Computed values

formula; symmetry; system; functional; atomic volume [Å³ per atom]; experimental value
F₆MnW; R-3; -; PET-OMat-S (machine-learned potential); 17; -
AlGa3P4; P-43m; -3% biaxial strain in the (001) plane; GFN1-xTB (tight binding); 22; -
TaFeB3; Cmcm; -; DFT-PBE; 9; -
Cu₂MgO₄; R3m; -; DFT-PBE; 11; -
In2Ga2SSe3; P3m1; -; vdW-DF; 30; -
HfO₉Pb₃Sn₂; Cmmm; -; MACE-MPA-0 (machine-learned potential); 14; -
AlAs₈Ga₆In; I-42m; -; DFT (LDA); 23; -
NiSi; Pmmn; -; DFT-PBE; 12; NiSi (Pnma): volume 12.10 Å³/atom (diffraction)
8H-ZnS; P63mc; -3% biaxial strain in the (0001) plane; Stillinger-Weber (force field); 19; unstrained ZnS (8-layer polytype, P63mc): volume 19.71 Å³/atom (diffraction)
Hf₂N₄NbTi; Pmmm; -2% biaxial strain in the (100) plane; DFT-PBEsol; 10; -
alpha-GaO₄P; P3₁21; -; DFT-PBE; 13; volume 12.60 Å³/atom (173 K, diffraction)
K₂Te; Fm-3m; -; DFT-r2SCAN; 46; volume 45.15 Å³/atom (diffraction)
BeCdF₄; Cmmm; -; DFT-PBEsol; 11; -
cubic perovskite YAlO3; Pm-3m; -; DFT-PBE; 10; YAlO3 (P63/mmc): volume 12.34 Å³/atom (diffraction)
Ag₃In₃Sb₂; Pmm2; at 4 GPa; DFT-PBE; 23; -
anatase (O₂Ti); -; +2% biaxial strain in the (001) plane; PBEsol+D3(BJ); 11; unstrained O2Ti (I41/amd): volume 12.01 Å³/atom (diffraction)
Al₂Ba₃Hf₃O₂; P-4m2; -; DFT-PBE; 24; -
Cu₂HfSe₄Zn; I-42m; -; PET-MAD-S 1.6 (machine-learned potential); 23; -
tetragonal perovskite BaO₃Ti; -; +2% biaxial strain in the (001) plane; DFT-PBEsol; 13; unstrained BaO3Ti (P4mm): volume 12.81 Å³/atom (298 K, diffraction)
TaW3S8; P-6m2; -; optB88-vdW; 19; -
ordered Mg₀.₃₇₅Zn₀.₆₂₅O; Pm; -1% uniaxial strain along [001]; rigid-ion Morse (force field); 12; -
Cu₄Li₃NbO₈; C2/m; -1.2% uniaxial strain along [001]; MACE-MPA-0 (machine-learned potential); 10; -
zinc-blende AlP; F-43m; at 6 GPa; r2SCAN+D3(BJ); 19; -
CoS₂; Pa-3; at 4.5 GPa; DFT-PBEsol; 13; CoS2 (Pa-3) at ambient pressure: volume 14.16 Å³/atom (295 K, diffraction)
Mg₂O₆SiTi; R3; -1.2% uniaxial strain along [0001]; rigid-ion Morse (force field); 10; -
C₆Si₅V; P-4m2; +0.75% uniaxial strain along [001]; DFT-PBEsol; 11; -
CuAu-ordered GaAs₀.₅P₀.₅; -; +2% biaxial strain in the (001) plane; SevenNet-l3i5 (machine-learned potential); 23; -
N₄Ti₂VZr; P2/m; +1% biaxial strain in the (010) plane; DFT-PBEsol; 10; -
Cs2AuTlI6; P4/mmm; at 2 GPa; DFT (LDA); 37; -
ordered Ge₀.₅Si₀.₅C; P3m1; -; DFT-PBEsol; 11; -
Br₂LiO₈Rb; R3m; -; PBE+D3(BJ); 23; -
CdCs₂I₆Sn; P4/m; -0.75% biaxial strain in the (100) plane; DFT-PBE; 46; -